Calculations on CrO6W in P2_1/m ((001) in-plane biaxial strain of +1%) with rev-vdW-DF2 yield a lattice constant a of 3.935 Å, a lattice constant b of 3.657 Å, a lattice constant c of 13.63 Å, a density of 5.617 g/cm³, a mean distance to the nearest neighbour of 1.730 Å and a shortest distance from O to its first shell of neighbours of 1.586 Å.
With DFT (PBE), we obtain for β-platinic oxide a lattice constant a of 4.546 Å, a lattice constant b of 4.595 Å, a lattice constant c of 3.181 Å, a density of 11.35 g/cm³, a mean distance to the nearest neighbour of 2.030 Å and a shortest distance from Pt to its first shell of neighbours of 2.030 Å. Experiment gives PtO2 (Pnnm) a = 4.484, b = 4.539, c = 3.136 Å (experimental value quoted from Range et al. 1987, on the paper's own axes). Experiment gives PtO2 (phase not stated) a density of 10200 kg/m³ (298 K).
With DFT-LDA, we obtain for 24R-carborundum a lattice constant a of 3.059 Å, a lattice constant c of 60.01 Å, a density of 3.286 g/cm³, a mean distance to the nearest neighbour of 1.873 Å and a shortest distance from Si to another atom of 1.872 Å. In the lab, it shows a = 3.079, c = 67.996 Å (27R). In the lab, SiC (α, P63mc) shows a density of 3.2 g/cm³ (ceramic, sintered).
Calculations on high-temperature hexagonal caesium copper trichloride (at 2 GPa) with DFT (PBE) yield a lattice constant a of 7.057 Å, a lattice constant c of 5.894 Å, a density of 3.956 g/cm³, a mean distance to the nearest neighbour of 2.656 Å, a shortest distance from Cl to its first shell of neighbours of 2.437 Å and a longest distance from Cl to its first shell of neighbours of 2.437 Å. Experiment gives CsCuCl3 (α, P63/mmc) at ambient pressure a = 7.212, c = 6.141 Å (single crystal, 430 K, X-ray diffraction).
With DFT (PBE), we obtain for ordered NbAs0.5P0.5 in Imm2 (+2% [001] uniaxial strain) a lattice constant a of 3.385 Å, a lattice constant b of 10.21 Å, a lattice constant c of 11.82 Å, a density of 7.111 g/cm³, a mean distance to the nearest neighbour of 2.579 Å and a shortest distance from As to its first shell of neighbours of 2.585 Å.
Calculations on Ba3CdF8 in Pm with DFT (PBEsol) yield a lattice constant a of 6.614 Å, a lattice constant b of 3.978 Å, a lattice constant c of 7.526 Å, a density of 5.683 g/cm³, a mean distance to the nearest neighbour of 2.431 Å and a β of the conventional cell of 93.57 °.
Calculations on Mo2S8VW in Imm2 ((010) in-plane biaxial strain of -1.2%) with r2SCAN+D3(BJ) yield a lattice constant a of 3.132 Å, a lattice constant b of 24.44 Å, a lattice constant c of 5.428 Å, a density of 5.461 g/cm³, a mean distance to the nearest neighbour of 2.370 Å and a shortest distance from S to its first shell of neighbours of 2.332 Å.
Calculations on CaCr4Ni3O12 in Im-3 with PBE+U yield a lattice constant a of 7.381 Å.